Simulation summary

formula  symmetry  method  result  lab value
Rb4Ce3NpS8  R-3m  r2SCAN+rVV10 shifted to the HSE06 gap  refractive index at 589 nm (across c) 2.42; refractive index at 589 nm (along c) 2.11  -
Al₃Br₁₂Pr  P3₁21, no. 152  r2SCAN+rVV10  elastic constant (C11) 14.7 GPa; elastic constant (C12) 6.1 GPa; elastic constant (C13) 6.3 GPa; elastic constant (C33) 21.1 GPa; elastic constant (C44) 5.1 GPa; elastic constant (C14) 1.0 GPa  -
hexagonal GaTe  -  r2SCAN+rVV10  bulk modulus 26 GPa  GaTe (C2/m): bulk modulus = 36.1 GPa (high-pressure diffraction)
AsBr₆Fr₂Na  Fm3̄m, no. 225  r2SCAN+rVV10  energy above hull 20 meV/atom; density 5.03 g/cm³; formation energy with spin-orbit coupling -1.387 eV/atom  -
ordered Rb₁.₅K₀.₅MnCl₄  P3̄m1, no. 164  r2SCAN+U+rVV10  distance to the next valence band of its spin 0.00 eV  -
YHf3Ir2  Pmc21  DFT (r2SCAN)  calculated band gap with spin-orbit coupling 0.00 eV  -
Co₂FeNi  P4/mmm, no. 123  DFT (r2SCAN)  energy of formation -0.06 eV/atom  -
Al₃Nb₁₂Ni  Pmmm, no. 47  DFT (r2SCAN)  states at the Fermi level per eV per atom of its element (Nb 4d) 1.30; states at the Fermi level per eV per atom of its element (Ni 3d) 0.96; states at the Fermi level per eV per atom of its element (Al 3p) 0.34  -
CsCrP2Se5S2  C2  r2SCAN+rVV10  energy of formation -0.60 eV/atom  -
Ga₂InSn₂  P4/mbm, no. 127  DFT (r2SCAN)  width of hyperbolic range 0.00 eV; mean interband ε2 from 800 to 2500 nm 82  -
La₃Rb₃Se₈U  R3̄m, no. 166  r2SCAN+rVV10  largest spin moment within a sphere 2.01 μB  -
Cd₂Eu  Imma, no. 74  DFT (r2SCAN)  bulk modulus 40 GPa  -